Simulation summary

Q: What does GGA-PBE give for Cu$_2$NiCo (space group Cm, #8)?
A: The lattice constant a is 8.395 Å, the lattice constant b is 2.500 Å and the lattice constant c is 8.809 Å.

Task: estimate the GGA-PBE result for A15 IrTi$_3$.
Answer: lattice constant a 5.016 Å
Measurements on it find a = 5.007 Å (Cr3Si type (A15)).

Task: estimate the r2SCAN meta-GGA result for ordered CdS$_{0.5}$Se$_{0.5}$ (space group P3m1, #156).
Answer: lattice constant a 4.248 Å and lattice constant c 20.84 Å

Q: What does GGA-PBEsol give for the point defect Cd$_{Cu}$ (site 1 of 2) in kesterite CZTSe (doped at 1 in 8, biaxially strained by +2.4% in the (001) plane)?
A: The lattice constant a is 5.802 Å, the lattice constant c is 11.19 Å, the mean distance from the doped site to its 4 nearest neighbours is 2.622 Å and the change in volume per atom is 2.020 %.

Q: What does GGA-PBE give for rhodium silicide (space group P2$_1$/c, #14)?
A: The lattice constant a is 4.607 Å, the lattice constant b is 4.597 Å, the lattice constant c is 5.612 Å, the density is 8.094 g/cm³, the mean distance to the nearest neighbour is 2.421 Å and the β of the conventional cell is 115.3 °.
When RhSi (P21/c) is measured, a = 4.589, b = 4.573, c = 5.524 Å (powder, on the paper's own axes). When RhSi (B20, P213) is measured, the density is 8.5 g/cm³ (X-ray density).

Task: estimate the GGA-PBEsol result for antiperovskite AlMn$_3$N.
Answer: lattice constant a 3.724 Å
Experimentally, it has a = 3.854 Å (polycrystal, 298 K, XRD).

Task: estimate the r2SCAN+rVV10 result for BiSnSbTe$_4$ (space group C2/m, #12).
Answer: lattice constant a 7.583 Å, lattice constant b 4.380 Å and lattice constant c 28.18 Å

Task: estimate the GGA-PBE result for the point defect S$_{Se}$ in PdTeSe (space group P3m1, #156) (1 out of 9).
Answer: lattice constant a 3.946 Å, lattice constant c 4.996 Å, mean distance from the doped site to its 3 nearest neighbours 2.501 Å and change in volume per atom -0.662 %